First-principles data

Cd6S3Se2Te (space group Cm), +0.5% uniaxial strain along [100] by HSE06@PBE -> calculated smallest direct gap 1.202 eV
hexagonal WSi2, -2% biaxial strain parallel to (11-20) by r2SCAN -> out-of-plane strain ε⊥ for the (11-20) orientation 1.056 %
ReMoS3Se (space group Pm), +3% biaxial strain parallel to (001) by LDA -> N(E) within ~0.4 eV of EF 0.458 states/eV per atom
HfO2 (space group P42/nmc) by PW91 (remark: doubtful: it includes the strain energy of another functional's geometry) -> relative energy (fluorite-type polymorph taken as zero) -26.41 meV per atom
CuAuO4 (space group Amm2), at a pressure of 1 GPa by vdW-DF-C09 -> N(E) within ~0.2 eV of EF 0.586 states/eV per atom
Mo2W2S3Se5 (space group Pm) by PBE+D3(BJ) -> atomic volume 18.9 Å³ per atom
LuScTa2O8 (space group Cm) by PBEsol -> mass per unit volume 7.655 g cm⁻³, average nearest-neighbor distance ⟨dNN⟩ 1.961 Å, a 15.48 Å, lattice parameter b 3.767 Å, c lattice constant 5.283 Å, conventional unit cell angle β 91.72 deg
YKF4 (space group R-3m) by PET-MAD-S 1.6 (machine-learned potential) -> atomic volume 15.9 Å³ per atom; vs experiment: YKF4 (P32): volume 16.39 Å³/atom (293 K, diffraction)
CrCl3, sheet, on the lattice of CrBr3 by LDA -> largest local magnetic moment (spin contribution) 3.129 μB
Sn2PF (space group Pmn21) by rev-vdW-DF2 -> CBM effective mass 0.21 m_0
PdK2Cl4 (space group P4/mmm), +2.4% biaxial strain parallel to (100) by r2SCAN (remark: doubtful) -> directionally averaged hole effective mass (harmonic mean) 2.940 m_0
PdNi3 (space group P4/mmm) by MEAM (force field) -> atomic volume 12.0 Å³ per atom
SiP2O7 (space group P63/m) by PBEsol -> directionally averaged hole effective mass (harmonic mean) 1.862 m_0
WMoTe4 (space group P-6m2) by HSEsol -> calculated E_gap 1.15 eV
cubic PbCsF3, -0.75% biaxial strain parallel to (001) by HSE06@PBE -> calculated smallest direct gap 3.877 eV
Mn9LaSi2 (space group I41/amd) by PBE -> atomic volume 13.1 Å³ per atom